Computed values

With r2SCAN, we obtain for Hf3GeN [Cmcm] (+1.6% biaxial strain in the (100) plane, other dimensions held) a mean nearest-neighbour distance of 2.361 Å, a shortest center-to-vertex distance in the N coordination polyhedron of 2.242 Å and a longest N–X distance (X = first-shell neighbor) of 2.297 Å.
With r2SCAN, we obtain for GaIn₅Te₈ [I4̄] an a of 10.17 Å, a c lattice constant of 9.010 Å, a crystal density of 5.936 g/cc, a mean nearest-neighbour distance of 2.818 Å, a shortest center-to-vertex distance in the Te coordination polyhedron of 2.676 Å and a longest Te–X distance (X = first-shell neighbor) of 3.246 Å.
With MACE-MPA-0 (machine-learned potential), we obtain for AgPd₂Mg [F4̄3m] a ΔH_f of -0.36 eV atom⁻¹.
With PBEsol, we obtain for L12 SnPd₃ (-3% biaxial strain in the (001) plane, other dimensions held) a ΔE vs. the undeformed cell of 38.11 meV/atom and a mean biaxial stress (tension positive) of -14.10 GPa.
Calculations on GaMnHf₄ [P4/mcc] with HSE06 yield a mean atomic volume of 19.8 A^3/atom.
With PBEsol+DMFT, we obtain for CrRh4 [I4/m] a largest lasting magnetic moment of any d shell in the paramagnetic regime of 1.911 Bohr magnetons, a maximum instantaneous local moment of a d shell of 2.796 Bohr magnetons and an effective mass enhancement of 2.178.
Calculations on AlCuBaF₆ [P312] (at 1.5 GPa) with DSH yield a calculated direct band gap of 7.515 eV.
Calculations on MoVCl₆ [R3̄] with HSE06 yield a mean atomic volume of 22.3 A^3/atom.
With PBEsol, we obtain for CaGa2Se2Te2 [Cccm] (remark: without LO-TO splitting) a top zone-centre optical mode of 262 cm⁻¹.
With PBEsol, we obtain for MoRuSi [Pnma] a mean atomic volume of 13.8 A^3/atom.
With PBEsol, we obtain for CuEr₂O₄ [I4/mmm] a near-Fermi-level density of states (DOS, window half-width ≈ 0.2 eV) of 0.698 states/eV per atom, a spin polarisation near the Fermi level of -86.65 % and a maximum local spin moment of 2.851 Bohr magnetons.
Calculations on AlInCaSe₄ [I4̄] with SevenNet-0 (machine-learned potential) (remark: doubtful: it relaxed to a cell whose proportions differ from the given one's by over 8%; without LO-TO splitting) yield a top zone-centre optical mode of 355 cm⁻¹.
With r2SCAN, we obtain for Ga₂Cr₂SeS₅ [Cm] (spins alternating (001) planes) a magnetization M of 0.00 Bohr magnetons per atom.
With PBEsol, we obtain for BaNbS3 [Pm-3m] (+1.5% biaxial strain in the (001) plane) a near-Fermi-level density of states (DOS, window half-width ≈ 0.2 eV) of 0.287 states/eV per atom, a ΔE vs. the undeformed cell of 5.297 meV/atom and a mean biaxial stress (tension positive) of 2.597 GPa.
In experiments on NiTiO3 (R-3), the volume is 10.08 Å³/atom (diffraction). With r2SCAN, we obtain for nickel(II) titanate [R32] (R32 order with 75% unlike pairs) a mean atomic volume of 10.0 A^3/atom.
With PBEsol, we obtain for HfCdAg₂SSe₃ [Amm2] (remark: doubtful) an average electron effective mass of 0.62 m0.
Calculations on SnBiTe3 [P-31m] with HSE06+D3(BJ) yield a calculated direct band gap of 0.461 eV.
With HSE06, we obtain for MoCdF₆ [R3̄] (-0.8% biaxial strain in the (0001) plane) (remark: doubtful: it relaxed to a cell whose proportions differ from the given one's by over 8%) a maximum local spin moment of 1.288 Bohr magnetons, a ΔE vs. the undeformed cell of 0.102 meV/atom and a mean biaxial stress (tension positive) of -0.110 GPa.
Calculations on Bi₂PtCs₂ [Cmcm] with PBEsol yield a mean atomic volume of 39.6 A^3/atom.
With HSE06, we obtain for GaIr₂YCa [Imm2] a near-Fermi-level density of states (DOS, window half-width ≈ 0.2 eV) of 0.424 states/eV per atom, a G_H of 44.72 GPa, a Hill Young's modulus E_H of 118.8 GPa, a ν (Hill average) of 0.329, a longitudinal wave velocity of the polycrystalline aggregate of 4.270 km/s and a transverse acoustic velocity v_T in polycrystalline form of 2.158 km/s.
With Stillinger-Weber (force field), we obtain for HgCd₅S₃Te₃ [Cm] (+1.6% biaxial strain in the (001) plane) a mean atomic volume of 29.6 A^3/atom.
With SCAN, we obtain for HgCd4S3Se2 [Imm2] (remark: doubtful: it includes the strain energy of another functional's geometry) a ΔH_f of -0.61 eV atom⁻¹.
With PET-OMat-S (machine-learned potential), we obtain for In₃Ti₅ [Cmmm] a G_H of 34.43 GPa, a Hill Young's modulus E_H of 91.94 GPa, a ν (Hill average) of 0.335, a longitudinal wave velocity of the polycrystalline aggregate of 4.639 km/s, a transverse acoustic velocity v_T in polycrystalline form of 2.310 km/s and a θ_D^el of 290.3 K.
Measurements on unstrained Zn4NaAs3 (R-3m) find a = 4.169, c = 32.86 Å (200 K, diffraction). Calculations on Zn₄NaAs₃ [R3̄m] (+0.8% uniaxial strain along [11-20]) with HSE06 yield a c lattice constant of 32.91 Å, a crystal density of 5.117 g/cc, a mean nearest-neighbour distance of 2.556 Å, a shortest center-to-vertex distance in the Zn coordination polyhedron of 2.454 Å, a longest Zn–X distance (X = first-shell neighbor) of 2.639 Å and a mean transverse normal strain of -0.196 %.
Experiment gives unstrained GeO2 (P3221) a volume of 13.53 Å³/atom (diffraction). With HSE06, we obtain for hexagonal germania (+0.75% uniaxial strain along [1-100]) a mean atomic volume of 14.1 A^3/atom.
With WC, we obtain for VHfBaSrO₆ [F4̄3m] (no spin) a mean atomic volume of 12.8 A^3/atom.
Calculations on lead thiosilicate [P2₁/m] with WC (remark: doubtful) yield a hole conductivity effective mass (directional harmonic mean) of 0.618 m0.
Calculations on rubidium manganese trichloride [P4/mbm] (spins parallel) with LDA+U yield a mean atomic volume of 24.0 A^3/atom.
Calculations on AgYSe₂ [P4̄2₁m] with PBEsol (remark: without LO-TO splitting) yield a top zone-centre optical mode of 199 cm⁻¹.
Calculations on SnZrHf₂S₈ [P1̄] (C2/m order) with PBE0 yield a calculated band-gap energy of 2.21 eV.
In experiments on Cr (phase not stated), the band gap is 0 eV (metallic, no gap). Calculations on hcp Cr [P63/mmc] with r2SCAN yield a calculated band-gap energy of 0.00 eV.
With Stillinger-Weber (force field), we obtain for Cd7HgSeTe7 [Pmm2] (remark: without LO-TO splitting) a top zone-centre optical mode of 221 cm⁻¹.